Benchmark for rock-salt FeO

Longitudinal speed of sound
- lab: 6.35 km/s (rock salt, polycrystal)
- calculated, LDA: 6.92 km/s
- calculated, r2SCAN+U: 6.39 km/s

Volume
- lab: 10.12 Å³/atom (298 K, diffraction)
- calculated, r2SCAN+D3: 9.49 Å³/atom
- calculated, vdW-DF3-opt2: 9.56 Å³/atom
- calculated, BEEF-vdW: 10.02 Å³/atom
- calculated, r2SCAN+U, at 300 K with vibrations: 10.52 Å³/atom
- calculated, r²SCAN: 9.697 Å³/atom
- calculated, LDA: 9.105 Å³/atom
- calculated, SevenNet-l3i5 (machine-learned potential): 10.23 Å³/atom
- calculated, PET-OMATPES (a learned potential that was trained on r2SCAN), at its own relaxed structure and not DFT's: 9.68 Å³/atom
- calculated, revPBE+D3: 9.62 Å³/atom
- calculated, optB86b-vdW: 9.5 Å³/atom
- calculated, RPBE: 10.14 Å³/atom
- calculated, PBE: 10 Å³/atom
- calculated, PBEsol: 9.588 Å³/atom
- calculated, mBEEF: 9.771 Å³/atom

Shear modulus
- lab: 46.8 GPa (cubic, single crystal, isotropic average, zero-pressure intercept of linear fit below 4.7 GPa, GHz ultrasonic interferometry)
- lab: 47 GPa (wüstite, 298 K, polycrystalline average)
- calculated, PBEsol: 47.85 GPa
- calculated, LDA: 79.7 GPa
- calculated, r2SCAN+U: 56.2 GPa